Computed values

Al$_{2}$NbRu$_{3}$ in P4/mmm, #123 by PBEsol → near-Fermi-level density of states (DOS, window half-width ≈ 0.2 eV) 0.404 states/eV per atom, Drude ħω_p (rms average over x, y and z) 4.912 eV, unscreened plasma energy in the basal plane 4.992 eV, intraband plasma frequency ω$_{p}$ (E ∥ c) 4.748 eV, orientationally averaged ρλ figure of merit 12.82 10⁻¹⁶ Ω m², bulk resistivity × MFP, basal plane 13.34 10⁻¹⁶ Ω m²
YScInN$_{3}$ in Imm2, #44 by PET-OMat-S (machine-learned potential) → E$_{form}$ -1.13 eV/atom
MgZnSiO$_{4}$ in Imma, #74, +1.2% strain applied along the [010] axis by r2SCAN → atomic volume 9.6 Å³ per atom
ordered BiSbS$_{1.5}$Te$_{1.5}$ in R3m, #160 by SevenNet-0+D3(BJ) (machine-learned potential) → atomic volume 28.4 Å³ per atom
Al$_{2}$PCl in P$\bar{6}$m2, #187 by HSE03 → calculated E$_{g}$ 1.21 eV
ordered Y$_{3}$Ga$_{0.5}$Al$_{0.5}$N$_{4}$ in C2/m, #12 by PBEsol (remark: doubtful) → electron effective mass 0.26 mₑ
LuSc$_{4}$N$_{5}$ in I4/m, #87 by PBEsol → atomic volume 11.5 Å³ per atom
MnPtAs in F$\bar{4}$3m, #216 by PBEsol → near-Fermi-level density of states (DOS, window half-width ≈ 0.2 eV) 0.266 states/eV per atom, average band velocity magnitude at E$_{F}$ 6.365 10⁵ m/s, spin polarisation in the vicinity of the Fermi level 89.46 %, modulus of rigidity (Hill average) 18.40 GPa, Young's modulus E in the Hill approximation 52.91 GPa, C$_{11}$ 154.5 GPa
CaZnO$_{2}$ in P$\bar{4}$m2, #115, (001) in-plane biaxial strain of -0.75% by rigid-ion Morse (force field) (remark: doubtful: it relaxed to a cell whose proportions differ from the given one's by over 8%) → E$_{strained}$ − E$_{unstrained}$ 1.231 meV atom⁻¹, average in-plane stress (σ$_{xx}$ + σ$_{yy}$)/2 (tensile > 0) -2.019 GPa
ordered MoS$_{0.5}$Se$_{1.5}$ in P$\bar{3}$m1, #164, P$\bar{3}$m1 ordering, 5% unlike pairs by r2SCAN+D3(BJ)-ATM → atomic volume 20.1 Å³ per atom
ordered Ge$_{2.5}$Si$_{0.5}$N$_{4}$ in Pm, #6, at p = 5 GPa by PBE → electron effective mass 0.29 mₑ
nickelous oxide (NiO) in R$\bar{3}$m, #166, (11$\bar{2}$0) in-plane biaxial strain of +2% by PBEsol → magnetization M 0.00 μ_B/atom
ordered Ge$_{0.4}$Si$_{0.6}$O$_{2}$ in C2, #5 by MACE-MPA-0 (machine-learned potential) → E$_{form}$ -2.48 eV/atom
ordered TiS$_{0.5}$Se$_{1.5}$ in P$\bar{3}$m1, #164, P$\bar{3}$m1 ordering, 12% unlike pairs by PET-OMAD-S (machine-learned potential) (remark: doubtful: it includes the strain energy of another functional's geometry) → total energy with respect to the P3m1-ordered phase -0.038 meV atom⁻¹
TiSnSi$_{2}$O$_{8}$ in P$\bar{4}$m2, #115 by LDA (remark: doubtful) → orientationally averaged effective hole mass (harmonic average) 1.762 mₑ
half-Heusler hafnium nickel stannide in F$\bar{4}$3m, #216 by GW (G₀W₀@PBE) (remark: doubtful: the step to a band edge, which was taken from another method's bands, may not hold here) → calculated E$_{g}$ 0.94 eV [experiment: band gap = 0.49 eV (roughly, above 200 K, from the activation of conduction, on a single crystal)]
V$_{2}$AgB$_{2}$ in Cmcm, #63 by PBE → length of lattice vector a 3.132 Å, lattice constant b 10.38 Å, lattice constant c 13.39 Å
AlYO3 in P3m1, +2% biaxial strain in the (0001) plane by HSE06@PBE → calculated E$_{g}$ 4.46 eV
CuAu-ordered Al$_{0.5}$Ga$_{0.5}$N by PBE → calculated E$_{g}$ 2.65 eV
Cu$_{5}$Ni$_{2}$Pt in Pm, #6, at p = 6 GPa by PBEsol → length of lattice vector a 4.338 Å, lattice constant b 4.132 Å, lattice constant c 5.041 Å, crystallographic density D$_{x}$ 11.58 g/cm³, average distance from each atom to its closest neighbor 2.458 Å, mean distance between the copper site and the 12 closest atoms 2.520 Å
WVSe2Te2, sheet, +3% uniaxial strain along a shortest lattice vector by r2SCAN+rVV10 → near-Fermi-level density of states (DOS, window half-width ≈ 0.2 eV) 0.483 states/eV per atom
AuHO2, sheet, -1.5% uniaxial strain along a shortest lattice vector by LDA (remark: doubtful) → electron affinity 4.87 eV
phenacite-type trigermanium tetranitride by PBEsol → atomic volume 12.4 Å³ per atom
Be$_{3}$CoO$_{4}$ in Amm2, #38 by MACE-MPA-0 (machine-learned potential) (remark: not the ground state) → lowest q = 0 optical phonon frequency ν$_{opt}$ (minus sign if imaginary) 80.38 cm^-1